First-principles data

Within hybrid DFT (HSE06), CoNb2O6 (Pbcn) (on the r2SCAN+D3 structure) (remark: on the structure from r²SCAN+D3) is found to have an optical permittivity ε_opt of 5.02.
Within r2SCAN0, HgCr2Se4 (Fd-3m) is found to have an a of 10.797 Å. When it is measured, a = 10.753 Å (spinel, 298 K).
Within DFT (LDA), LiCrGe2O6 (P21/c) is found to have an effective isotropic shear modulus μ of 58.1 GPa, an orientation-averaged Young's modulus of 149 GPa, an isotropic transverse contraction ratio of 0.286, a C11 of 206 GPa, a C12 of 96.5 GPa and a C13 of 82.9 GPa.
Within r2SCAN0, potassium trihydrogen selenite (Pbcn) is found to have a mean atomic volume of 13.2 Å3/atom.
Within DFT (r2SCAN), NaGe3P3 (Pmc21) is found to have a mean atomic volume of 22.8 Å3/atom. When it is measured, the volume is 22.51 Å³/atom (93 K, diffraction).
orthorhombic SrPbO3 (Pnma) was studied in DFT (r2SCAN), where its cohesive energy equals 4.53 eV atom⁻¹.
GaV4S8 (F-43m) was studied in r2SCAN+D4, where its effective isotropic shear modulus μ equals 52.5 GPa, its orientation-averaged Young's modulus equals 131 GPa, its isotropic transverse contraction ratio equals 0.244, its C11 equals 143 GPa, its C12 equals 56.1 GPa and its C13 equals 56.1 GPa.
RbCu2VS4 (Ama2) was studied in B3LYP, where its calculated electronic band gap equals 2.52 eV. Experiment gives it a band gap of 1.45 eV (optical measurement).
rubidium iron molybdate (P-3m1) was studied in rev-vdW-DF2, where its mean atomic volume equals 17.5 Å3/atom.
Within mTASK, CsLu7S11 (Cmce) (on the r2SCAN+rVV10 structure) is found to have a calculated electronic band gap of 3.25 eV.
zircon-type LuVO4 (I41/amd) was studied in optB86b-vdW, where its formation enthalpy equals -3.15 eV atom⁻¹.
NaCl-type holmium nitride was studied in LAK, where its mean atomic volume equals 14.7 Å3/atom. Experiment gives it a volume of 14.44 Å³/atom (diffraction).